DFT results

| Formula | Space group | Theory | Remark | Result | measured |
|---|---|---|---|---|---|
| (H<sub>3</sub>O)K<sub>3</sub>(HSO<sub>4</sub>)<sub>4</sub> | P1, #1 | r2SCAN+rVV10 | - | formation energy -1.54 eV per atom | - |
| Mn<sub>7</sub>PoO<sub>12</sub> | Pmm2, #25 | r²SCAN | - | formation energy -1.87 eV per atom | - |
| zinc antimonate | P-31m, #162 | HSE | - | volume 11.7 Å³ per atom | ZnSb2O6 (P42/mnm): volume 11.19 Å³/atom (diffraction) |
| Mg<sub>2</sub>PtBe | P6<sub>3</sub>/mmc, #194 | r2SCAN+rVV10 | - | density 6.57 g/cm³; energy above competing phases 95 meV/atom; cohesive energy 3.90 eV/atom; states at Fermi level 0.41 per eV per atom | - |
| barium calcium carbonate | R-3m, #166 | HSE | - | magnetic moment 0.00 μB per atom | - |
| K2CoTiO4 | C2/m | r2SCAN+U | - | magnetic moment 0.00 μB per atom | - |
| cobalt chromate | Cmcm, #63 | GGA-PBE | - | magnetic moment 0.00 μB per atom | - |
| L12 TaRh<sub>3</sub> | - | r²SCAN | - | density 14.10 g/cm³; cohesive energy 6.72 eV/atom; states at Fermi level 0.47 per eV per atom | - |
| KGaF<sub>3</sub> | P-3m1, #164 | r2SCAN+rVV10 | - | density 2.90 g/cm³; energy above competing phases 122 meV/atom; cohesive energy 4.06 eV/atom | - |
| SrSb | Pmmn, #59 | r²SCAN | - | calculated least direct gap 0.89 eV | - |
| TbCuAs2 | P4/nmm | GGA-PBE | 4f moments left out | magnetic moment 0.00 μB per atom | - |
| BaAl<sub>2</sub>Se<sub>2</sub>S<sub>2</sub> | C2, #5 | r²SCAN | - | electronic permittivity by r2SCAN 4.38 | - |
| NaAsSe<sub>2</sub> | Cc, #9 | G₀W₀@r2SCAN | - | least direct gap by G0W0 from r2SCAN 2.20 eV; excess of the least direct gap over the band gap by G0W0 from r2SCAN 0.01 eV | NaAsSe2 (gamma, monoclinic Pc): band gap 1.87 eV (powder, 300 K, diffuse reflectance) |
| Mg2ZnBeTe4 | I-4 | r2SCAN+rVV10 | - | volume 29.0 Å³ per atom | - |
| ZnCo2S4 | Fd-3m | r²SCAN | - | formation energy -0.65 eV per atom | - |
| potassium tetrafluorozincate | I4/mmm, #139 | HSE | - | calculated least direct gap 8.14 eV | - |